Crystal, Symmetry, Case, experiment, Functional, Remark, Result
tetragonal silver zinc gallium selenide (AgZn₂GaSe₄), I4̄2m, "+2.4% uniaxial strain along [110], other dimensions held", -, MS0, -, computed smallest direct gap 1.005 eV
CsSbTeO6, P312, -, -, AM05, -, mean electronic relative permittivity 2.987; long-wavelength refractive index (mean over directions) 1.728; birefringence (extraordinary less ordinary index) -0.207
monoclinic potassium thallium indium bromide (K₂TlInBr₄), P2/m, -, -, GGA-PBEsol, without LO-TO splitting, highest zone-center phonon 126 cm-1
cubic manganese ruthenium arsenide (MnRu₂As), Fm3̄m, -, -, r²SCAN+rVV10, -, computed band gap 0.0 eV
Ga2AlN2P, P3m1, -1% biaxial strain in the (11-20) plane, -, DFT-LDA, -, density of states within about 0.2 eV of the Fermi level 0.079 states/eV per atom
trigonal Al₂BP₂As, P3m1, -, -, DFT-LDA, -, volume 18 Å³/atom
monoclinic GaAl₂InAs₂PSb, Pm, -, -, PET-OMat-S (machine-learned potential), -, bulk modulus 56 GPa
tetragonal rubidium potassium technetium oxide (Rb₂KTcO₄), I4̄, -, -, DFT-LDA, doubtful: it includes the strain energy of another functional's geometry, formation energy -1.8 eV/atom
hexagonal Ti₂GeN, P6₃/mmc, -, -, AM05, -, volume 12 Å³/atom
trigonal Te, P3₁21, +3% shear strain between [0001] and [1-100], unstrained Te (P3121): band gap = 0.34 eV (300 K), r²SCAN, -, computed smallest direct gap 0.520 eV
Sr4GeTe5, I4/mmm, -, -, GGA-PBEsol, doubtful, mean electronic relative permittivity 10.91; long-wavelength refractive index (mean over directions) 3.303
hexagonal ScPtGa intermetallic, P6̄m2, -, -, PET-MAD-S 1.6 (machine-learned potential), without LO-TO splitting, highest zone-center phonon 227 cm-1
Ba2GeO4, I4/mmm, +2% uniaxial strain along [001], -, DFT-LDA, -, lowest optical phonon at the zone centre (negative if imaginary) 105.5 cm⁻¹
tetragonal Mg₂Pt₅Cu intermetallic, I4/mmm, -, -, PET-OMAD-S (machine-learned potential), without LO-TO splitting, highest zone-center phonon 298 cm-1
monoclinic MgZnHf₄In₆ intermetallic, C2/m, -, -, DFT-LDA, doubtful: it includes the strain energy of another functional's geometry, energy of mixing from MgHf2In3 and ZnHf2In3 in the Cmmm structure 5.427 meV/atom
rhombohedral Ir₄P₄Te₃S, R3, -3% biaxial strain in the (0001) plane, -, r²SCAN, -, computed band gap 0.9 eV
rhombohedral Ge₉C, R3m, +0.8% uniaxial strain along [0001], -, r²SCAN+rVV10, -, volume 21 Å³/atom
orthorhombic ZrPd₃Au₂ intermetallic, Cmmm, -, -, SevenNet-l3i5 (machine-learned potential), -, shear modulus (Hill average) 38.88 GPa; Young's modulus (Hill average) 106.6 GPa; Poisson's ratio (Hill average) 0.371; longitudinal speed of sound in a polycrystal 3.826 km/s; transverse speed of sound in a polycrystal 1.733 km/s; elastic Debye temperature 225.4 K
cubic Mg₃PCl₃, Pm3̄m, -, -, DFT-LDA, without LO-TO splitting, highest zone-center phonon 348 cm-1
CdAs2, I4122, -4.5% biaxial strain in the (110) plane, -, BLYP+D3(BJ)-ATM, -, "energy relative to the unstrained cell 36.69 meV/atom; mean in-plane stress, positive in tension -5.616 GPa"
orthorhombic HfRhPdCu intermetallic, Pmmm, -, -, r²SCAN, -, formation energy -0.7 eV/atom
orthorhombic calcium platinum oxide (CaPtO₃), Cmcm, -, -, TPSSh, -, computed band gap 2.4 eV
cubic potassium tantalum fluoride (KTaF₆), Fm3̄m, -, -, HSE, -, volume 24 Å³/atom
trigonal rubidium yttrium tin bromide (RbYSnBr₆), P312, -, -, vdW-DF2, doubtful, electron effective mass 2.79 m_e
orthorhombic Ba₃Br₂Cl₄, Amm2, -, -, r²SCAN+D3(BJ)-ATM, -, highest zone-centre vibration of the computed cell 205.1 cm⁻¹; energy of mixing from BaBr2 and BaCl2 in the P-62m structure 37.67 meV/atom
Ga3AlInBi3Sb2, P1, -, -, GGA-PBEsol, -, highest zone-centre vibration of the computed cell 287.0 cm⁻¹; energy of mixing from Ga3Al2Bi3Sb2 and Ga3In2Bi3Sb2 in the C2 structure 0.724 meV/atom
c-BP, -, +1% uniaxial strain along [110], unstrained BP (F-43m): volume = 11.77 Å³/atom (diffraction), PET-MAD-S 1.6 (machine-learned potential), -, volume 12 Å³/atom
ZnBi2TiO6, R3, -, -, SevenNet-0 (machine-learned potential), without LO-TO splitting, highest zone-center phonon 650 cm-1
hexagonal titanium sulfide (Ti₂S), P6₃/mmc, -, -, GGA-PBEsol, without LO-TO splitting, highest zone-center phonon 371 cm-1
trigonal Ga₅AlN₅As, P3m1, -, -, PET-MAD-S 1.6 (machine-learned potential), -, lowest optical phonon at the zone centre (negative if imaginary) 59.58 cm⁻¹
triclinic yttrium lutetium tungsten oxide (YLu₅WO₁₂), P1, -, -, HSE, doubtful: it includes the strain energy of another functional's geometry, energy of mixing from Y6WO12 and Lu6WO12 in the R-3 structure 0.429 meV/atom
InAl3P3Sb, Pmm2, -, -, GGA-PBEsol, doubtful, electron effective mass 0.30 m_e